Q: What does AM05 give for a slab model of the (100) surface of ordered W0.5Mo0.5Si2 (thickness ≈ 8 Å, indexed as {001} in the underlying tetragonal cell, Al substituted for the outermost Si)?
A: The density of states N(E) averaged over approximately EF ± 0.2 eV is 0.781 states/eV per atom.

Q: What does GGA-PBE give for the (11-20) surface of hexagonal CoAg (#187) (slab thickness = 4.0 Å)?
A: The net magnetic moment μ is 0.92 μB/atom.

Task: estimate the rVV10 result for the (110) surface of Mo2Cr (I4/mmm) (8.7 Å film) (remark: doubtful: it includes the strain energy of another functional's geometry).
Answer: surface energy σ 3.02 J/m^2

Task: estimate the optB88-vdW result for an atomically thin sheet of 1T-TiSe2 (#164) (2-layer).
Answer: density of states N(E) averaged over approximately EF ± 0.2 eV 0.259 states/eV per atom

Experiment gives bulk Bi (R-3m) a smallest direct gap of 0.01 eV (0 K, L-point gap of a semimetal, indirect band overlap).
Q: What does GGA-PBE give for the (11-20) surface of rhombohedral Bi (slab thickness = 6.9 Å)?
A: The calculated minimum direct band gap is 0.365 eV.

Q: What does r²SCAN give for the (010) surface of orthorhombic ZrPtSi2 (#26) (slab thickness = 13.8 Å)?
A: The E_vac − EF is 3.00 eV.

Q: What does GGA-PBEsol give for tetragonal Sr2CaMgF8 (#139)?
A: The hole effective mass (harmonic mean over directions) is 2.207 m0 and the maximum zone-centre phonon frequency ω_max of the modelled cell is 393.2 cm⁻¹.

Task: estimate the r2SCAN+D3(BJ) result for monoclinic ordered W0.5Mo0.5TeSe (#6).
Answer: E_f -0.43 eV/atom

Task: estimate the GGA-PBE result for the (001) surface of BC8 Si (13.3 Å thick hydrogen-passivated film).
Answer: CBM depth below vacuum 4.18 eV

Task: estimate the PET-OMat-S (machine-learned potential) result for the (100) surface of orthorhombic NiGe (#62) (slab thickness = 10.6 Å).
Answer: surface energy σ 1.63 J/m^2

Q: What does HSE06@PBE give for the (010) surface of orthorhombic NaBiS2 (#43) (slab thickness = 8.7 Å)?
A: The CBM depth below vacuum is 3.70 eV.

Q: What does HSEsol give for selenium-site phosphorus (next to 3 Hf) in trigonal ordered Hf0.5Zr0.5SSe (#156) (1 in every 8 substituted) (remark: doubtful)?
A: The total spin magnetic moment of the cell is 0.000 μ_B and the highest spin moment of any atom is 0.000 μ_B.

Task: estimate the GGA-PBE result for a neutral arsenic antisite on the phosphorus site (site 2 of 3) in monoclinic ordered AlP0.375As0.625 (#8) (32-atom supercell).
Answer: average outward displacement of the defect's nearest neighbors 0.058 Å and maximum displacement of a host atom from its unrelaxed position 0.070 Å

Q: What does GGA-PBEsol give for the (111) surface of L12 Fe3Ge (slab thickness = 4.1 Å)?
A: The density of states N(E) averaged over approximately EF ± 0.2 eV is 1.099 states/eV per atom, the electron spin polarization in an energy window around EF is -51.22 % and the highest spin moment of any atom is 2.269 μ_B.

Experimentally, bulk MgO (Fm-3m) has a band gap of 7.8 eV.
Q: What does MS2 give for the (110) surface of MgO (F-43m) (21.2 Å film)?
A: The calculated minimum direct band gap is 3.443 eV.

Task: estimate the rev-vdW-DF2 result for trigonal PbGeCTe (#156).
Answer: a-axis length 3.307 Å, cell length c 9.161 Å, volumetric mass density 8.026 g/cm³, ⟨dNN⟩ 2.300 Å and mean interlayer d-spacing 9.161 Å

Task: estimate the GGA-PBE result for monoclinic ordered W0.2Mo0.8 (#12).
Answer: smallest interatomic separation 2.735 Å

Task: estimate the PET-OMAD-S (machine-learned potential) result for rhombohedral Au2In3Sn (#160).
Answer: atomic volume 23.6 A^3/atom

Task: estimate the HSE06 result for trigonal Zn3SSeTe (#156).
Answer: calculated minimum direct band gap 1.310 eV

Task: estimate the GGA-PBE result for Ti substituting for Hf in HfPtSe3Te (P3m1) (1 in 4).
Answer: density of states N(E) averaged over approximately EF ± 0.4 eV 0.289 states/eV per atom

Q: What does PET-OMat-S (machine-learned potential) give for platinum-site silver (next to 2 Li and 10 Pt) in cubic LiPt7 (#225) (1 in every 28 substituted)?
A: The ΔE_sub is 0.41 eV.

Q: What does PET-OMAD-S (machine-learned potential) give for the (11-20) surface of In2NP (P3m1) (5.7 Å film)?
A: The surface energy σ is 0.65 J/m^2.

Experimentally, HfN (Fm-3m) has a work function of 3.7 eV.
Task: estimate the GGA-PBE result for the (001) surface of B1 HfN (slab thickness = 4.5 Å).
Answer: E_vac − EF 2.97 eV

Q: What does r²SCAN give for Ga substituting for Ge (next to 4 Ge) in Ge5Si3 (Pmm2) (1 in 20)?
A: The a-axis length is 3.939 Å, the b-axis length is 7.880 Å, the cell length c is 5.579 Å, the avg. dopant–NN distance (4 neighbors) is 2.427 Å and the relative change in volume per atom is -0.022 %.

Task: estimate the LAK result for the (110) surface of cubic BN (slab thickness = 8.9 Å) (remark: doubtful: it includes the strain energy of another functional's geometry).
Answer: surface energy σ 2.85 J/m^2

Task: estimate the LDA result for the (010) surface of Sc2AlIn3N6 (C2/m) (4.8 Å film).
Answer: E_vac − EF 3.87 eV

Task: estimate the HSE06@PBE result for an atomically thin sheet of orthorhombic ordered Sb2Se2.5S0.5 (#31) (2-layer).
Answer: ionization energy 5.39 eV

In experiments on InTe (Fm-3m), the volume is 29.22 Å³/atom (diffraction).
Task: estimate the r²SCAN result for tetragonal InTe (#140).
Answer: atomic volume 33.3 A^3/atom

Task: estimate the GGA-PBEsol result for YSc2In2N5 (Cm).
Answer: a-axis length 10.82 Å, b-axis length 3.279 Å and cell length c 7.969 Å

Q: What does PET-OMat-S+D3(BJ) (machine-learned potential) give for a neutral native phosphorus interstitial in orthorhombic Ga2AlNP2 (#44) (30-atom supercell, referenced to the pure elements)?
A: The E_f is 0.74 eV.

Task: estimate the MACE-MPA-0 (machine-learned potential) result for Nb2WMo2 (I4/mmm).
Answer: atomic volume 16.7 A^3/atom

Task: estimate the PBE+D3(BJ) result for a slab model of the (100) surface of CsCNS (t ≈ 8 Å, outermost S atoms replaced with O).
Answer: CBM depth below vacuum 1.08 eV